| Compound | Space group | Functional | Remark | Bulk modulus B [GPa] | measured |
|---|---|---|---|---|---|
| Sc2FeCo3 | R-3m | PBEsol | - | 113 | - |
| zinc-blende TiC | - | PET-MAD-S 1.6 (machine-learned potential) | - | 162 | TiC (NaCl structure, Fm-3m): bulk modulus 242 GPa (from elastic constants) |
| monoclinic F | P2₁/c, monoclinic | r2SCAN+D3(BJ) | doubtful: it relaxed to a cell whose proportions differ from the given one's by over 8% | 12 | - |
| tetragonal MnCo₄Pd₄ | I4/mmm, tetragonal | MACE-MPA-0 (machine-learned potential) | - | 166 | - |
| cubic ZrMnIrGe | F4̄3m, cubic | r²SCAN | - | 211 | - |
| orthorhombic MoN | Pnma, orthorhombic | PBEsol | - | 365 | MoN (P63mc): bulk modulus 345 GPa (powder, synchrotron X-ray diffraction in a diamond anvil cell) |
| tetragonal ordered ScTe₀.₅S₀.₅ | P4/mmm, tetragonal | PET-OMAD-S (machine-learned potential) | - | 86 | - |
| rhombohedral ordered LiMg₀.₅Cd₀.₅N | R3m, rhombohedral | PET-OMat-S (machine-learned potential) | - | 93 | - |
| TiTaMo4 | Cmmm | EAM (force field) | - | 221 | - |
| trigonal CoRuAl | P3m1, trigonal | PBEsol | - | 193 | - |
| hexagonal SrCuBi | P6̄m2, hexagonal | PBEsol | - | 47 | - |
| YTaIr2Sb2 | Pmn21 | PET-MAD-S 1.6 (machine-learned potential) | - | 124 | - |